Computed values

As measured, NbLiO3 (R3c) has a shear modulus of 68 GPa, a Young's modulus of 170 GPa, a C11 of 203 GPa (trigonal, 298 K), a C12 of 53 GPa (single crystal), a C13 of 75 GPa (single crystal) and a C33 of 245 GPa (single crystal).
Task: estimate the CHGNet 0.3.0 (machine-learned potential) result for ferroelectric NbLiO3 in R3c, no. 161.
Answer: shear modulus (VRH average) 43.13 GPa, polycrystalline Young's modulus (Hill) 111.9 GPa, C11 143.8 GPa, C12 63.10 GPa, C13 61.58 GPa and C33 171.3 GPa

When MgZnO2 (alloy, P63mc) is measured, the band gap is 4.5 eV (film).
Q: What does HSE06+D3(BJ) give for the (10-10) surface of MgZnO2 in R-3m (5.2 Å film)?
A: The computed energy gap is 1.83 eV.

Q: What does r2SCAN give for the point defect Ca_Ba in AlBaSi in P-6m2, no. 187 (1 out of 8)?
A: The ΔE_sub is 0.34 eV.

Q: What does PBEsol give for the point defect Sb_Ge in Sn2GeSTe2 in P3m1, no. 156 (1 out of 4) (remark: doubtful: it includes the strain energy of another functional's geometry)?
A: The ΔE_sub is 0.64 eV.

Q: What does PBEsol give for Zn2CdS2Se in I-4m2, no. 119?
A: The formation energy is -0.70 eV atom⁻¹.

Task: estimate the PBEsol result for a two-dimensional crystal of CdMgCl4.
Answer: computed width of the largest electronic gap close to EF 4.356 eV and computed E_LUMO − E_HOMO 4.356 eV

Task: estimate the rSCAN result for TiZrSi2 in Pmn2_1, no. 31.
Answer: D(E) averaged from about 0.4 eV below to about 0.4 eV above EF 0.342 states/eV per atom

Task: estimate the PET-OMat-S (machine-learned potential) result for the Ta2HfC3 (10-10) surface in P-3m1, no. 164 (film thickness 11.0 Å).
Answer: surface formation energy 3.46 J/m^2

Task: estimate the PBE result for the (11-20) surface of O3-NaCoO2 in R-3m (7.2 Å film).
Answer: work function 3.15 eV

Q: What does PBE give for the double perovskite RuLa2LiO6 (010) surface (film thickness 8.7 Å) (remark: not the ground state)?
A: The mean nearest-neighbour distance is 2.019 Å, the vertical distance between the film's topmost and bottommost nuclei is 7.760 Å and the minimum interatomic distance is 1.868 Å.

Task: estimate the PBE+D3(BJ) result for a two-dimensional crystal of BiSbSe2Te in R3m, no. 160 (2L).
Answer: cleavage energy 0.43 J/m^2

Measurements on Al (Fm-3m) find a mean surface energy of 1.08 J/m² (polycrystal).
Task: estimate the PBE result for the Al (111) surface (film thickness 9.3 Å).
Answer: surface formation energy 0.86 J/m^2

Q: What does PBE+D3(BJ) give for the point defect Nb_W in WTaSSe3 in P3m1, no. 156 (11.1% Nb doping)?
A: The D(E) averaged from about 0.4 eV below to about 0.4 eV above EF is 0.406 states/eV per atom.

Task: estimate the MACE-MPA-0 (machine-learned potential) result for Ir2CdMgSr6O12 in R32, no. 155.
Answer: formation energy -2.26 eV atom⁻¹

Task: estimate the LDA result for L12 PtCu3.
Answer: atomic volume 11.9 Å^3/atom

Q: What does HSE06@PBE give for the CuPt-ordered AlGaAs2 (11-20) surface (film thickness 12.1 Å)?
A: The computed energy gap is 1.55 eV.

Task: estimate the PBEsol result for the PdCo (110) surface in Pmmm, no. 47 (film thickness 8.5 Å).
Answer: D(E) averaged from about 0.2 eV below to about 0.2 eV above EF 0.979 states/eV per atom, spin polarization near EF -62.90 % and largest local spin magnetic moment μ_spin 1.950 Bohr magnetons

As measured, bulk Ta2O5 (phase not stated) has a band gap of 4.2 eV (300 K).
Q: What does HSE06@PBE give for the Ta2O5 (010) surface in Cmmm, no. 65 (film thickness 13.1 Å)?
A: The computed energy gap is 2.77 eV.

Task: estimate the PBE result for the AlGaN2 (11-20) surface in P3m1, no. 156 (film thickness 7.9 Å).
Answer: E_vac − E_VBM 5.67 eV

Task: estimate the vdW-DF-cx result for the CaKCO3F (11-20) surface in P-6m2, no. 187 (film thickness 7.7 Å).
Answer: E_vac − E_VBM 5.66 eV

Q: What does MACE-MPA-0 (machine-learned potential) give for AlGaCu2O4 in P-6m2, no. 187?
A: The formation energy is -1.83 eV atom⁻¹.

Task: estimate the HSE06 result for the (11-20) surface of GaAlNP in P3m1 (5.2 Å film).
Answer: computed minimum direct band gap 2.492 eV

When WO3 (P21/c) is measured, the band gap is 2.7 eV (n-type).
Q: What does HSE06@PBE give for WO3 in Cmcm?
A: The computed energy gap is 3.01 eV.

Task: estimate the MACE-MPA-0 (machine-learned potential) result for the point defect Pd_Cu in khatyrkite (CuAl2) (1 out of 8).
Answer: ΔE_sub -1.26 eV